First-principles data

| crystal | symmetry | case | method | remark | result | experimental value |
|---|---|---|---|---|---|---|
| Cs$_2$InCrBr$_6$ | Fm$\bar{3}$m, no. 225 | - | r²SCAN50 | not the ground state | net spin moment 0.30 μB/atom | - |
| IrGe | P6$_3$/mmc, no. 194 | - | r²SCAN | - | formation enthalpy -0.27 eV atom⁻¹ | IrGe (Pnma): formation enthalpy = -66.2 kJ/mol, or -0.343 eV per atom (by direct synthesis calorimetry) |
| Ni$_2$GeSi | P2$_1$/m, no. 11 | +2% biaxial strain in the (001) plane | r²SCAN | - | longest Si–neighbour distance in the first coordination sphere 2.434 angstrom; lattice strain Δd/d$_0$ of the (001) planes -1.893 % | - |
| EuHCl | P4/nmm, no. 129 | +1% uniaxial strain along [110] | PBEsol | - | net spin moment 2.33 μB/atom | - |